[PBE] rock-salt ZrC (Fm-3m): incompressibility = 230 GPa; vs observed: bulk modulus = 220 GPa (single crystal, 298 K)
[MACE-MPA-0+D3(BJ) (machine-learned potential)] WS₂ (P6₃/mmc), +1.2% [112̄0] uniaxial strain: strain-induced change in total energy = 1.954 meV atom⁻¹, uniaxial tensile stress (negative in compression) = 2.869 GPa
[PBE+D3(BJ)] Sn₄SSe₇ (P3m1), lattice parameters set to Mo₄SSe₇ values (remark: doubtful): DOS within ~0.4 eV of EF = 0.635 states/eV per atom
[TPSS] rock-salt ZrN (remark: without LO-TO splitting): top zone-centre optical mode = 497 cm⁻¹
[PW91] L10 NiFe (P4/mmm): net spin moment = 1.64 Bohr magnetons per atom; vs observed: NiFe (alloy, Fm-3m): saturation moment per atom = 1.64 μB (magnetic induction)
[PBEsol] ScAlN₂ (P4/mmm): electron effective mass m* = 0.20 mₑ
[PBEsol] wurtzite InSb (P63mc): formation energy from the elements = -0.08 eV per atom; vs observed: InSb (F-43m): formation enthalpy = -30.5 kJ/mol
[optB86b-vdW] Ir2TlGe2 (P-3m1): calculated band gap = 0.00 eV
[HSE06] MgInAlO₄ (R3m): calculated band gap = 4.06 eV
[PBE] AgO₂ (Fd3̄m), lattice parameters set to CuO₂ values (remark: doubtful): DOS within ~0.4 eV of EF = 1.035 states/eV per atom
[AM05] Nb₃W₃C₄ (P4mm), external pressure of 2.5 GPa: DOS within ~0.2 eV of EF = 0.380 states/eV per atom
[PBEsol] In₂GaAlN₄ (P3m1), P3m1-type order, 20% pairs of dissimilar atoms: volume per atom = 13.2 Å3/atom
[CHGNet 0.3.0 (machine-learned potential)] TiTaO₄ (Cmmm): volume per atom = 11.5 Å3/atom
[rev-vdW-DF2] GeSb₂Se₄, isolated sheet, in-plane strain: +2%, biaxial (remark: doubtful): workfunction = 5.94 eV
[rev-vdW-DF2] HfSSe (P3m1), +3% biaxial strain parallel to (0001), zero out-of-plane strain: lowest optical phonon frequency at Γ (imaginary shown as negative) = 101.3 cm⁻¹
[GFN1-xTB (tight binding)] Ga₃AlAs₄ (Pmm2), [100] axis strained by +3%, remaining dimensions unchanged: strain-induced change in total energy = 5.782 meV atom⁻¹, uniaxial tensile stress (negative in compression) = 2.647 GPa
[PBE] AlBN₂ (P4̄m2), (100) in-plane biaxial strain of +1% (remark: without LO-TO splitting): top zone-centre optical mode = 914 cm⁻¹
[PBE] LaLuO₃ (P3m1): formation energy from the elements = -3.48 eV per atom
[LDA] In₄PBi₃ (Amm2), -0.5% [010] uniaxial strain: a-axis length = 4.394 angstrom, lattice parameter b = 10.81 angstrom, length of lattice vector c = 8.845 angstrom, D_calc = 8.827 g cm⁻³, average nearest-neighbor distance = 2.865 angstrom, shortest P–neighbor distance in the first coordination shell = 2.674 angstrom
[PBE+D3(BJ)] tetradymite-type Sb₂SeTe₂, +1.5% [112̄0] uniaxial strain: strain-induced change in total energy = 1.192 meV atom⁻¹, uniaxial tensile stress (negative in compression) = 0.859 GPa
[PBE] Pr2TiAlO6 (R-3), -0.5% uniaxial strain along [0001]: volume per atom = 11.5 Å3/atom
[r2SCAN] Ag₂AuSn (F4̄3m), lattice parameters set to Li₂AuSn values: average nearest-neighbor distance = 2.804 angstrom, average Ag-site bond length (8 nearest neighbors) = 2.804 angstrom
[PBE] PbSnO₃ (Amm2), -3% [001] uniaxial strain: a-axis length = 4.148 angstrom, lattice parameter b = 5.897 angstrom, length of lattice vector c = 5.732 angstrom, D_calc = 8.857 g cm⁻³, average nearest-neighbor distance = 2.114 angstrom, shortest Sn–neighbor distance in the first coordination shell = 2.029 angstrom; vs observed: unstrained PbSnO3 (phase not stated): density = 8.1 g/cm³
[PBEsol+D3(BJ)-ATM] GeSiC₂ (P6̄m2), +1% [0001] uniaxial strain: directionally averaged hole effective mass (harmonic mean) = 0.499 mₑ